Simulation summary

SiC (Pm); BLYP (remark: doubtful: it includes the strain energy of another functional's geometry); formation energy: 0.80 eV/atom [experimental value: SiC (F-43m): formation enthalpy -73.1 kJ/mol (give or take 0.033, at 298 K)]
RuAl2 (I4/mmm, no. 139), pressurized to 12 GPa; MACE-MPA-0 (machine-learned potential); lowest zone-center optical phonon frequency (negative if imaginary): 267.0 cm-1
ScBiTi2O6 (R3, no. 146); PET-OMat-S (machine-learned potential); cell volume per atom: 12.0 Å³ per atom
HfWNb2Si4 (Pmmm), at 20 GPa; WC; DOS within ~0.2 eV of EF: 0.473 states/eV per atom
GeSb2S4 (I-4m2, no. 119); PBE; volumetric mass density: 4.475 g/cc; mean NN distance: 2.720 angstrom; a-axis length: 5.501 angstrom; lattice constant c: 10.90 angstrom; mean radius of the first coordination shell around the sulfur site: 2.742 angstrom
MnPd (C2/m); PBE; DOS within ~0.4 eV of EF: 0.724 states/eV per atom; largest atomic spin magnetic moment: 3.451 μ_B [experimental value: MnPd (CuAuI type, P4/mmm): ordered moment 4.4 μB (for Mn, 298 K, neutron diffraction)]
MgFeF4 (Cmmm); PBE+U; polycrystalline shear modulus in the Voigt-Reuss-Hill approximation: 37.30 GPa; E_VRH: 99.11 GPa; largest atomic spin magnetic moment: 3.814 μ_B
Li7TaO6 (R3, no. 146); LDA; formation energy: -2.52 eV/atom
strontium titanate (P63/mmc, no. 194), +2.4% isotropic strain within the (0001) plane; PBE; calculated E_gap: 1.68 eV [experimental value: unstrained SrTiO3 (perovskite, Pm-3m): band gap 3.25 eV (indirect)]
ordered Hf0.5Ti0.5N (P4/mmm, no. 123), under +4.5% shear between [110] and [001]; PBE; mean NN distance: 2.133 angstrom; shortest N nearest-neighbour distance: 2.040 angstrom; d_max from N to its first coordination shell: 2.342 angstrom
ordered Ge0.125Si0.875 (P3m1, no. 156); r2SCAN; calculated minimum direct band gap: 1.422 eV
Ti2CN (R-3m, no. 166), -3% isotropic strain within the (0001) plane; PBE; cell volume per atom: 9.5 Å³ per atom
SbGaAs2 (Cm, no. 8); LDA; calculated E_gap: 0.00 eV
MgHfZr2 (Pmm2, no. 25), pressurized to 8 GPa; PBEsol; cell volume per atom: 20.1 Å³ per atom
strontium chloride (Pnnm, no. 58); GW (G₀W₀@PBE); calculated E_gap: 7.99 eV [experimental value: SrCl2 (Fm-3m): band gap 7.5 eV (Cl K and L2)]
Mg6S2Se3Te (P3m1); PET-OMAD-S+D3(BJ) (machine-learned potential); formation energy: -1.19 eV/atom
WCo2Al (Fm-3m, no. 225), ferromagnetic configuration; PBE; cell volume per atom: 12.7 Å³ per atom
Li2AgAl3O6 (C2/m, no. 12), -2.4% isotropic strain within the (001) plane; MACE-MPA-0 (machine-learned potential); cell volume per atom: 9.3 Å³ per atom
B1 sodium bromide, -1.2% isotropic strain within the (001) plane; PBE+D3(BJ); calculated E_gap: 4.26 eV [experimental value: unstrained NaBr (Fm-3m): optical gap 6.7 eV (lowest absorption peak)]
Cu2InGaO4 (C2/m), at 7.5 GPa; AM05 (remark: doubtful); direction-averaged hole mass mh (harmonic mean): 2.605 m0
AgCu2In (Pm, no. 6); revPBE+D3(BJ); DOS within ~0.2 eV of EF: 0.323 states/eV per atom
NaInSe2 (R-3m, no. 166), +2.4% [1-100] uniaxial strain; revPBE+D3(BJ); E(ε) − E(0): 3.190 meV/atom; σ_uniaxial (tensile > 0): 1.797 GPa
ordered Sn0.5Ge0.5S2 (P-3m1, no. 164); LDA (remark: doubtful: it includes the strain energy of another functional's geometry); formation energy: -0.41 eV/atom
MgMnS2 (C2/m, no. 12), under +0.75% shear between [001] and [010]; PBE; me*: 1.17 m0